According to DFT-r2SCAN, a neutral missing Nb atom (VNb) (site 1 of 3) in ordered Ta0.375Nb0.625P in P1, no. 1 (supercell size: 32 atoms) has a mean outward relaxation of the nearest neighbours around the defect of -0.011 Å and a maximum atomic displacement in the host lattice of 0.081 Å.
According to DFT-HSE06, the (010) facet of Bi2InS4I in C2/m, no. 12 (9.8 Å thin film) has an E_surf of 0.3 J/m^2.
According to DFT-PBEsol, a neutral missing F atom (VF) (6-fold site) in Cs2KZrOF5 in I4mm, no. 107 (supercell size: 30 atoms) has a largest single-site spin moment (m_max) of 0.054 Bohr magnetons.
At the SevenNet-0 (machine-learned potential) level, a neutral missing Al atom (VAl) in Zr6FeAl2 in P-62m, no. 189 (27-atom simulation cell, with respect to the elemental phases) shows a defect formation enthalpy ΔHf of 1.9 eV.
According to DFT-r2SCAN, a neutral missing Zn atom (VZn) (next to 4 Se) in ordered ZnSe0.75Te0.25 in Amm2, no. 38 (32-atom simulation cell, with respect to the elemental phases) has a defect formation enthalpy ΔHf of 3.3 eV.
At the DFT-HSE06 level, TaNb2VC2 in P3m1, no. 156 (remark: doubtful: it includes the strain energy of another functional's geometry) shows a formation energy per atom of -0.6 eV/atom.
According to AM05, a neutral Br interstitial (Br_{i}) in Rb4AuBr3 in Cmmm, no. 65 (supercell size: 32 atoms) has a net magnetic moment of the simulation cell (spin only) of 1 Bohr magnetons and a largest single-site spin moment (m_max) of 0.391 Bohr magnetons.
According to DFT-PBEsol, Ga12TeSe5S4 in P2/m, no. 10 has an average nearest-neighbor distance around Se (CN = 6) of 2.721 Å and an average nearest-neighbor distance around Te (CN = 6) of 2.808 Å.
At the DFT-r2SCAN level, ZrMo3S7Cl in P1, no. 1 (far configuration) shows a DOS near EF (about ±0.4 eV) of 0.336 states/eV per atom.
At the DFT-PBEsol level, Nb6Fe2CuNi in Fmm2, no. 42 shows a DOS near EF (about ±0.4 eV) of 1.126 states/eV per atom and a mixing energy relative to Nb3FeCu and Nb3FeNi in the Fmmm structure of -0.608 meV/atom.
According to DFT-PBEsol, a Ga-for-Al substitution (GaAl) (next to 2 P and 2 Sb) in Al3PAsSb in C2221, no. 20 (1 in every 12 substituted) has an energy of substitution of 0.2 eV.
According to OFR2, CrNbCN in P4/mmm, no. 123 has a DOS near EF (about ±0.4 eV) of 0.358 states/eV per atom and a largest single-site spin moment (m_max) of 2.550 Bohr magnetons.
At the OFR2 level, a neutral O interstitial (O_{i}) in Ti7CuAl6 in P2/m, no. 10 (28-atom simulation cell, with respect to the elemental phases) (remark: doubtful: it includes the strain energy of another functional's geometry) shows a defect formation enthalpy ΔHf of -3.6 eV.
According to EAM (force field), A15 tantalum has a volume per atom of 19 Å3/atom. In experiments on Ta (P-421m), the volume is 18.41 Å³/atom (diffraction).
According to SCAN+rVV10, the (100) surface of In2W3O12 in Pbcn (13.5 Å film) has a theoretical VBM–CBM gap of 4.4 eV.
According to MS-PBEl, HfZrPd12In2 in I4/mmm has a DOS near EF (about ±0.4 eV) of 0.469 states/eV per atom.
According to DD-r²SCANH, a neutral Rh interstitial (Rh_{i}) in ZrRhAs in F-43m, no. 216 (supercell size: 24 atoms) has a net magnetic moment of the simulation cell (spin only) of 1 Bohr magnetons and a largest single-site spin moment (m_max) of 0.553 Bohr magnetons.
At the DFT-PBEsol level, a neutral missing Au atom (VAu) in La4Pt3Au in Pm-3m, no. 221 (supercell size: 32 atoms) shows a mean outward relaxation of the nearest neighbours around the defect of -0.033 Å and a maximum atomic displacement in the host lattice of 0.033 Å.
At the r²SCAN+SOC level, a neutral H interstitial (H_{i}) in CaLaN4 in C2, no. 5 (supercell size: 24 atoms) shows a DOS near EF (about ±0.4 eV) of 0.429 states/eV per atom.
According to DFT-HSE06, the (100) surface of Mn3Co in I4/mmm (3.5 Å film) has an E_vac − EF of 3.7 eV.
According to DFT-r2SCAN, NbPd6Au2 in Immm, no. 71 has a DOS near EF (about ±0.4 eV) of 0.452 states/eV per atom and a mixing energy relative to NbPd8 and NbAu8 in the I4/mmm structure of -84.04 meV/atom.
At the vdW-DF level, the (11-20) facet of ScAgSn in P-6m2, no. 187 (9.3 Å thin film) shows a theoretical VBM–CBM gap of 0.0 eV.
At the GAM level, Sc2In4Te5S3 in Pm, no. 6 shows a DOS near EF (about ±0.4 eV) of 0.339 states/eV per atom.
According to WC, a N-for-O substitution (NO) in Li8PtO6 in R-3, no. 148 (4.17% N doping) has a net magnetic moment of the simulation cell (spin only) of 1 Bohr magnetons and a largest single-site spin moment (m_max) of 0.607 Bohr magnetons.
At the DFT-PBEsol level, TiPdSi in P-62m, no. 189 shows a DOS near EF (about ±0.4 eV) of 0.629 states/eV per atom.
According to DFT-r2SCAN, the (100) surface of BaCaGe in Pnma (8.5 Å film) has a mean nearest-neighbor separation of 3.084 Å, a distance between the top and bottom atomic planes of the slab of 7.438 Å and a shortest interatomic contact of 2.893 Å.
According to r²SCAN+rVV10, the (100) facet of Ru3CoAl4 in I4/mmm, no. 139 (10.4 Å thin film) has an E_surf of 2.8 J/m^2.
At the DFT-PBEsol level, the (010) surface of Co5NiGa6 in Cmmm (18.1 Å film) shows a net magnetic moment μ of 0.0 μ_B/atom.
According to r²SCAN+D3(BJ), Rb6Zn3PTe5 in P1, no. 1 (middle dopant pair) (remark: doubtful: it includes the strain energy of another functional's geometry) has a pair interaction energy E_int (negative values indicate attraction) of -0.012 eV.
At the PBEsol+D3(BJ) level, Ba4Si3GeN8 in P-4, no. 81 shows a harmonic mean of the directional hole effective masses of 0.843 m0.
According to DFT-r2SCAN, In5NP4 in Cm has an a-axis lattice constant of 7.024 Å, a length of lattice vector b of 4.056 Å and a c of 16.75 Å.
According to AM05, the (11-20) facet of Co3PtCu3 in R3m, no. 160 (6.4 Å thin film) has an E_vac − EF of 4.3 eV.